First-principles data

ordered TiPdGe0.5Si0.5 (R3m) was studied in DFT-r2SCAN, where its unit-cell parameter a equals 4.157 angstrom, its cell length c equals 40.76 angstrom, its density equals 6.686 g/cm^3, its mean NN distance equals 2.532 angstrom, its shortest Pd–neighbor distance in the first coordination shell equals 2.509 angstrom and its maximum first-shell bond length around palladium equals 2.589 angstrom.
Within DFT-r2SCAN, Ba2SrLa3Ca6 (I4mm) (+3% biaxial strain in the (110) plane) is found to have a unit-cell parameter a of 6.214 angstrom, a cell length c of 29.57 angstrom, a density of 2.970 g/cm^3, a mean NN distance of 3.874 angstrom, a shortest Ca–neighbor distance in the first coordination shell of 3.718 angstrom and a maximum first-shell bond length around calcium of 4.693 angstrom.
dilithium peroxide (P-62m) (pressurized to 3 GPa) was studied in DFT-r2SCAN, where its unit-cell parameter a equals 5.235 angstrom, its cell length c equals 3.919 angstrom, its density equals 2.457 g/cm^3, its mean NN distance equals 1.756 angstrom, its shortest O–neighbor distance in the first coordination shell equals 1.507 angstrom and its maximum first-shell bond length around oxygen equals 1.519 angstrom. Measurements on LiO (P63/mmc) at ambient pressure find a density of 2.31 g/cm³.
Within DFT-r2SCAN, molybdenum diarsenide (C2/m) ((001) biaxial strain, ε = -1.6%) is found to have a unit-cell parameter a of 8.925 angstrom, a cell parameter along the b axis of 3.273 angstrom, a cell length c of 7.778 angstrom, a density of 8.204 g/cm^3, a mean NN distance of 2.517 angstrom and a shortest As–neighbor distance in the first coordination shell of 2.403 angstrom. Measurements on MoAs2 (C2/m) find a = 9.07, b = 3.3, c = 7.73 Å (powder, X-ray diffraction, on the paper's own axes).
Within DFT-r2SCAN, Nb2Ru3Y (P4/mmm) is found to have a unit-cell parameter a of 3.160 angstrom, a cell length c of 10.38 angstrom, a density of 9.263 g/cm^3, a mean NN distance of 2.734 angstrom and an average nearest-neighbor distance around Y (CN = 14) of 3.178 angstrom.
Within r²SCAN+D3(BJ), GaInS3 (Cmc21) is found to have a unit-cell parameter a of 3.762 angstrom, a cell parameter along the b axis of 19.23 angstrom, a cell length c of 6.154 angstrom, a density of 4.188 g/cm^3, a mean NN distance of 2.327 angstrom and a shortest Ga–neighbor distance in the first coordination shell of 2.230 angstrom. Experimentally, it has a = 3.811, b = 19.06, c = 6.194 Å (on the paper's own axes).
Within DFT-r2SCAN, HfNi2Si2 (I4/mmm) (pressurized to 15 GPa) is found to have a unit-cell parameter a of 3.626 angstrom, a cell length c of 9.476 angstrom, a density of 9.384 g/cm^3, a mean NN distance of 2.321 angstrom, a shortest Hf–neighbor distance in the first coordination shell of 2.798 angstrom and a maximum first-shell bond length around hafnium of 2.983 angstrom.
ScAl2N3 (P3m1) (at 8 GPa) was studied in DFT-r2SCAN, where its unit-cell parameter a equals 3.149 angstrom, its cell length c equals 7.873 angstrom, its density equals 3.461 g/cm^3, its mean NN distance equals 1.898 angstrom, its shortest N–neighbor distance in the first coordination shell equals 1.862 angstrom and its maximum first-shell bond length around nitrogen equals 2.116 angstrom.
Within DFT-HSE06, Ga2O5Zn2 (R3m) ((10-10) biaxial strain, ε = -3%) is found to have a unit-cell parameter a of 3.247 angstrom, a cell length c of 32.66 angstrom, a density of 6.059 g/cm^3, a mean NN distance of 1.927 angstrom, a shortest O–neighbor distance in the first coordination shell of 1.842 angstrom and a maximum first-shell bond length around oxygen of 2.164 angstrom.
ordered Si0.5Ge0.5SSe (P-3m1) was studied in rVV10, where its unit-cell parameter a equals 3.494 angstrom, its cell length c equals 12.10 angstrom, its density equals 4.191 g/cm^3 and its mean NN distance equals 2.483 angstrom.
Mo2N (Pmmn) was studied in DFT-r2SCAN, where its unit-cell parameter a equals 2.880 angstrom, its cell parameter along the b axis equals 4.187 angstrom, its cell length c equals 5.948 angstrom, its density equals 9.535 g/cm^3, its mean NN distance equals 2.115 angstrom and its average nearest-neighbor distance around Mo (CN = 2) equals 2.117 angstrom. When Mo2N (phase not stated) is measured, the density is 9.46 g/cm³.
AlBGa2P4 (R3m) ((11-20) biaxial strain, ε = -1.5%) was studied in DFT-r2SCAN, where its unit-cell parameter a equals 3.677 angstrom, its cell length c equals 36.10 angstrom, its density equals 3.508 g/cm^3, its mean NN distance equals 2.189 angstrom, its shortest Ga–neighbor distance in the first coordination shell equals 2.287 angstrom and its maximum first-shell bond length around gallium equals 2.323 angstrom.